Task: estimate the r2SCAN+rVV10 result for BaPd₂Bi [Pmmn].
Answer: V/N 26.3 Å³/atom

Task: estimate the r2SCAN+rVV10 result for CaB₂C₆ [Amm2].
Answer: V/N 11.3 Å³/atom

Q: What does DFT-r2SCAN give for Sr₂Ag₂NiO₂Se₂ [I4/mmm]?
A: The V/N is 18.1 Å³/atom.

Task: estimate the DFT-r2SCAN result for G-phase Mg₆Ni₁₆Ge₇.
Answer: V/N 12.9 Å³/atom

Q: What does DFT-r2SCAN give for Hf₄O [Cmce]?
A: The V/N is 18.2 Å³/atom.

Q: What does r2SCAN+U+rVV10 give for LiMo₂O₄ [Imma]?
A: The V/N is 11.7 Å³/atom.

Q: What does r2SCANh give for Ca5Ta4O15 [P-3c1]?
A: The V/N is 12.5 Å³/atom.

Task: estimate the DFT-r2SCAN result for LiSrIn₄ [Immm].
Answer: V/N 27.2 Å³/atom

Q: What does r2SCAN+rVV10 give for chalcopyrite AgGaSe₂ [I4̄2d]?
A: The V/N is 24.5 Å³/atom.
Measurements on it find a volume of 24.26 Å³/atom (diffraction).

Q: What does DFT-HSE06 give for LuZn₃N₃ [P6₃/mmc]?
A: The V/N is 12.1 Å³/atom.

Task: estimate the DFT-r2SCAN result for BiIrS [P2₁3].
Answer: V/N 19.7 Å³/atom

Task: estimate the r2SCAN+D4 result for Bi₂S₃ [R3̄m].
Answer: V/N 26.4 Å³/atom
Experimentally, Bi2S3 (Pnma) has a volume of 25.11 Å³/atom (diffraction).

Task: estimate the r2SCAN+rVV10 result for chalcopyrite ZnSnAs₂ [I4̄2d].
Answer: V/N 25.0 Å³/atom
When it is measured, the volume is 25.04 Å³/atom (diffraction).

Q: What does r2SCAN+U give for HfVBr₆ [P3̄1m]?
A: The V/N is 32.8 Å³/atom.

Task: estimate the r2SCAN+rVV10 result for SbTeSe3 [P21/m].
Answer: V/N 29.8 Å³/atom

Task: estimate the DFT-r2SCAN result for KNa₈Ag₄ [I4/mmm].
Answer: V/N 27.4 Å³/atom

Q: What does r2SCAN+D4 give for Bi₄GeTe₇ [P3̄m1]?
A: The V/N is 33.9 Å³/atom.

Task: estimate the HSEsol result for Ga2TiO5 [Cmcm].
Answer: V/N 10.8 Å³/atom

Q: What does r2SCAN+rVV10 give for Ti₃GeO₈ [Immm]?
A: The V/N is 10.1 Å³/atom.

Q: What does DFT-r2SCAN give for ScAlCO [R3̄m]?
A: The V/N is 11.6 Å³/atom.
Experimentally, ScAlCO (R-3m) has a volume of 11.55 Å³/atom (293 K, diffraction).

Q: What does r2SCAN+U+rVV10 give for V₃Si₂O₈ [Cmce]?
A: The V/N is 10.0 Å³/atom.

Task: estimate the DFT-r2SCAN result for YRh₃In₂ [P3̄m1].
Answer: V/N 17.5 Å³/atom

Task: estimate the DFT-r2SCAN result for Cd₂ScSbO₆ [P2₁/c].
Answer: V/N 11.9 Å³/atom

Q: What does r2SCAN+rVV10 give for BaBS₃ [P2₁/c]?
A: The V/N is 27.5 Å³/atom.

Task: estimate the r2SCAN+rVV10 result for SbTeI [C2/m].
Answer: V/N 35.7 Å³/atom
Experimentally, it has a volume of 34.63 Å³/atom (diffraction).

Q: What does DFT-r2SCAN give for Sr2LuBiO6 [P21/c]?
A: The V/N is 14.5 Å³/atom.

Q: What does DFT-r2SCAN give for Pd₂PtCu [Cmmm]?
A: The V/N is 14.3 Å³/atom.

Q: What does r2SCAN+rVV10 give for Cu₂MgSiSe₃S [Cm]?
A: The V/N is 20.8 Å³/atom.

Task: estimate the DFT-r2SCAN result for MgPt₂Zn₄ [P4₂/mnm].
Answer: V/N 15.8 Å³/atom

Task: estimate the DFT-r2SCAN result for half-Heusler YPdSb [F-43m].
Answer: V/N 23.7 Å³/atom

Task: estimate the r2SCAN+rVV10 result for Mg₃Te₂Se [Cmc2₁].
Answer: V/N 30.7 Å³/atom

Task: estimate the DFT-r2SCAN result for La₃B₂N₄ [Immm].
Answer: V/N 14.2 Å³/atom